| Compound | Space group | System | experiment | Functional | Remark | Result |
|---|---|---|---|---|---|---|
| Sc₈C₂O | C2/m | (110) surface, 11.2 Å thin film | - | DFT-LDA | - | mean density of states in a window of roughly ±0.2 eV centred on EF 1.265 states/eV per atom |
| tetradymite-type Sb₂SeTe₂ | R3̄m | lead incorporated on the antimony sublattice (PbSb), 1 out of 14 | - | rVV10 | - | energy of substitution -0.16 eV |
| MnIr2Co | I-4m2 | (100) surface, 3.6 Å film | - | DFT (PBEsol) | - | net spin moment 1.46 Bohr magnetons per atom |
| L12 NbRu₃ | - | silicon incorporated on the niobium sublattice (SiNb), 12.5% Si doping | - | DFT (PBEsol) | - | mean density of states in a window of roughly ±0.4 eV centred on EF 1.079 states/eV per atom |
| PbZrO₃ | P2₁/c | nitrogen incorporated on the oxygen sublattice (NO) (next to 3 Zr), 1 out of 24 | - | PBE0-1/3 | - | calculated E_LUMO − E_HOMO 3.714 eV; total magnetic moment per cell 1 Bohr magnetons; highest spin magnetic moment among all atomic sites 0.719 Bohr magnetons |
| Zr₂IrPt₃Si₄ | P4̄m2 | neutral iridium-on-zirconium antisite (IrZr), 40-atom host supercell, chemical potentials taken from the elemental phases | - | SevenNet-l3i5 (machine-learned potential) | - | formation enthalpy 2.95 eV |
| VRh5 | Cmmm | (010) surface, 22.5 Å film | - | r2SCAN meta-GGA | - | surface formation energy 2.33 J m-2 |
| BaNi₂Si | Pmmn | - | a = 4.068, b = 6.58, c = 5.976 Å (X-ray diffraction, on the paper's own axes) | r2SCAN meta-GGA | - | a 4.029 Å; unit-cell parameter b 6.495 Å; c-axis length 6.041 Å; ρ 5.941 g/cm^3; average distance from each atom to its closest neighbor 2.528 Å; minimum nearest-neighbour distance 2.338 Å |
| Rb₂KTlI₄ | P2/m | neutral thallium vacancy (VTl), 32-atom host supercell, chemical potentials taken from the elemental phases | - | r²SCAN+D3(BJ) | doubtful: it includes the strain energy of another functional's geometry | formation enthalpy 2.51 eV |
| Y₂Sc₂CSb₂ | I4/mmm | (100) surface, 11.1 Å thin film | - | HSE06 hybrid DFT | - | calculated band gap 0.00 eV |
| Zr3N2 | R-3c | neutral N vacancy, 30-atom cell, Zr-rich | - | DFT (PBEsol) | - | formation enthalpy 0.02 eV |
| LaInOSe₂ | P4/nmm | (100) surface, 6.1 Å thin film | - | DFT-LDA | - | electron affinity χ 3.70 eV |
| V₁₂Al₃Sn | Fm3̄ | - | - | OFR2 | - | calculated band gap 0.00 eV |
| TiSnSe2Te2 | P2/m | sheet, 1 layer | - | r²SCAN+D3(BJ) | - | average distance from each atom to its closest neighbor 2.688 Å; vertical height h between the lowest and highest atoms 3.640 Å; a 3.733 Å; unit-cell parameter b 6.829 Å |
| BaTiH₄ | R3̄m | (112̄0) surface, 5.2 Å thin film | - | HSE06 hybrid DFT | doubtful | calculated minimum vertical band gap 0.217 eV |
| Cu₂HgGeSe₂Te₂ | C2 | arsenic incorporated on the tellurium sublattice (AsTe), 1 out of 8 | - | r2SCAN meta-GGA | - | a 12.91 Å; unit-cell parameter b 5.947 Å; c-axis length 5.950 Å; average distance from the dopant site to its 4 nearest neighbors 2.429 Å; volume change per atom -1.621 % |
| Pb₂Bi₂S₃Po₂ | P3̄m1 | selenium incorporated on the polonium sublattice (SePo), 1 out of 8 | - | DD-r²SCANH | - | calculated largest gap near EF 0.647 eV; calculated E_LUMO − E_HOMO 0.647 eV |
| rutile SnO2 | P42/mnm | Be substituting for Sn, 1 in 16 | undoped SnO2 (P42/mnm): band gap = 3.6 eV (300 K, optical) | DD-r²SCANH | - | calculated largest gap near EF 3.311 eV; calculated E_LUMO − E_HOMO 3.311 eV; total magnetic moment per cell 2 Bohr magnetons; highest spin magnetic moment among all atomic sites 0.879 Bohr magnetons |
| Rh₄Pd | Immm | (001) surface, 6.7 Å thin film | - | r2SCAN meta-GGA | - | calculated band gap 0.00 eV |
| Nb₂Ru | P3̄m1 | (112̄0) surface, 4.5 Å thin film | - | vdW-DF2 | - | mean density of states in a window of roughly ±0.2 eV centred on EF 1.107 states/eV per atom |
| Y3Sc3In2N8 | Pm | neutral In vacancy (site 2 of 2), 32-atom cell, from the pure elements | - | DFT (PBEsol) | doubtful | formation enthalpy 5.20 eV |
| In₈Te₂Se₃S₃ | Pm | neutral sulfur vacancy (VS) (site 3 of 3), calculated in a cell of 32 atoms | - | rVV10 | - | calculated largest gap near EF 0.215 eV; calculated E_LUMO − E_HOMO 0.215 eV |
| ZrIBr2 | Cmcm | - | - | r²SCAN+D3(BJ) | doubtful: the cell's symmetry or starting geometry may have kept it from a lower structure | mean density of states in a window of roughly ±0.4 eV centred on EF 0.560 states/eV per atom |
| HfSnPtSe₆ | - | isolated sheet | - | HSE06 hybrid DFT | - | VBM depth below vacuum 6.26 eV |
| Rh2Ni3 | Immm | - | - | HSE12s | - | calculated band gap 0.00 eV |
| Sc₆IrAg₅ | Cmmm | - | - | MVS | - | mean density of states in a window of roughly ±0.4 eV centred on EF 0.769 states/eV per atom |
| BaAg4Sb2 | P42/mnm | (100) surface, 8.5 Å film | - | WC | - | mean density of states in a window of roughly ±0.2 eV centred on EF 0.253 states/eV per atom |
| TiRu₃Al₂ | - | (010)-oriented slab, ≈13-Å-thick layer, film plane {110} in the underlying cubic frame, outermost Al exchanged for Ga | - | WC | - | mean density of states in a window of roughly ±0.2 eV centred on EF 0.782 states/eV per atom |
| Nb₄AlSnC₂ | P6̄m2 | silicon incorporated on the carbon sublattice (SiC), 1 out of 8 | - | DFT (PBEsol) | - | energy of substitution 2.91 eV |
| Sc₂Rh₅B₂Ge | P4/mbm | arsenic incorporated on the germanium sublattice (AsGe), 1 out of 4 | - | optB88-vdW | - | mean density of states in a window of roughly ±0.4 eV centred on EF 0.279 states/eV per atom |
| Rh₄CuAl₅ | P4/mmm | (101) surface, 11.6 Å thin film | - | r2SCAN meta-GGA | - | WF 3.91 eV |
| CaAu2GaAl | P4/nmm | (100) surface, 6.5 Å film | - | r2SCAN meta-GGA | - | average distance from each atom to its closest neighbor 2.666 Å; slab thickness between the outermost nuclei 5.009 Å; minimum nearest-neighbour distance 2.515 Å |